monoclinic Cu2VI5 (copper vanadium iodide) (space group Cm) by r2SCAN (remark: the magnetic order is undecided) → largest atomic magnetic moment 2.39 μB, μ0M 0.10 T, absolute DOS spin polarization at EF 61 %, energy of the lowest non-ferromagnetic order relative to the ferromagnetic state 8 meV per magnetic atom
tetragonal AlBaLa2NO4 (space group I4/mcm) by r2SCAN → ion-clamped dielectric constant (r²SCAN) 4.94
Hg3Sb4Te4F28 (space group P-1) by HSE06 → computed energy gap 0.5 eV
monoclinic BiGaHf2O16Ti4 (space group P2) by r2SCAN+rVV10 → formation energy -3.0 eV atom⁻¹
orthorhombic Ca5YGe3 (calcium yttrium germanide) (space group Pnma) by r2SCAN → theoretical density 3.37 g/cc, decomposition energy ΔEd (compound minus competing phases) 51 meV per atom, energy of cohesion 3.60 eV atom⁻¹, DOS at the Fermi level 0.26 per eV per atom
tetragonal MnPt3 intermetallic (space group I4/mmm) by r2SCAN → theoretical density 17.69 g/cc, energy of cohesion 5.50 eV atom⁻¹, DOS at the Fermi level 1.069 per eV per atom
orthorhombic Ca2GeO4 (space group Pbam) by HSE06 → volume 12 A^3/atom; vs experimental value: Ca2GeO4 (Pnma): volume 14.46 Å³/atom (295 K, diffraction)
monoclinic CuVO3 (copper vanadium oxide) (space group C2/m) by HSE06 → computed energy gap 2.2 eV